PET-OMat-S+D3(BJ) (machine-learned potential) predicts that monoclinic ordered Ta0.5Nb0.5P (Pc, no. 7) (+1% biaxial strain in the (001) plane) (remark: without LO-TO splitting) has a top zone-centre optical mode of 409 cm-1.

MACE-MPA-0 (machine-learned potential) gives orthorhombic Hf2ZrNbO8 (C222, no. 21) (remark: without LO-TO splitting) a top zone-centre optical mode of 637 cm-1.

LDA gives rock-salt AgBr (Fm-3m) (remark: without LO-TO splitting) a top zone-centre optical mode of 99 cm-1. When it is measured, the highest zone-centre phonon is 85 cm⁻¹ (25 K, far-infrared reflection).

SevenNet-0 (machine-learned potential) predicts that MgLi2 (Fd-3m) (+2% biaxial strain in the (001) plane, other dimensions held) (remark: without LO-TO splitting) has a top zone-centre optical mode of 431 cm-1.

PET-MAD-S 1.6 (machine-learned potential) predicts that monoclinic ordered GeSe0.25Te0.75 (C2/m, no. 12) (remark: without LO-TO splitting) has a top zone-centre optical mode of 168 cm-1.

rev-vdW-DF2 gives B2 NiAl (remark: without LO-TO splitting) a top zone-centre optical mode of 291 cm-1.

PET-OMAD-S (machine-learned potential) predicts that trigonal Al2NP (P3m1, no. 156) (+1% biaxial strain in the (11-20) plane) (remark: without LO-TO splitting) has a top zone-centre optical mode of 610 cm-1.

PET-MAD-S 1.6 (machine-learned potential) predicts that Ag6InBi (Pmm2) (remark: without LO-TO splitting) has a top zone-centre optical mode of 142 cm-1.

CHGNet 0.3.0 (machine-learned potential) gives tetragonal Bi2RuAlO6 (P4/mmm, no. 123) (remark: without LO-TO splitting) a top zone-centre optical mode of 761 cm-1.

PBE predicts that a 2D slab of TaTe2 (remark: without LO-TO splitting) has a top zone-centre optical mode of 215 cm-1.

PBE gives epsilon-Fe (remark: doubtful; without LO-TO splitting) a top zone-centre optical mode of 323 cm-1.

PET-OMAD-S (machine-learned potential) gives cubic ordered Sn0.375Si0.625 (P-43m, no. 215) (on the lattice of Si5Ge3) (remark: without LO-TO splitting) a top zone-centre optical mode of 543 cm-1.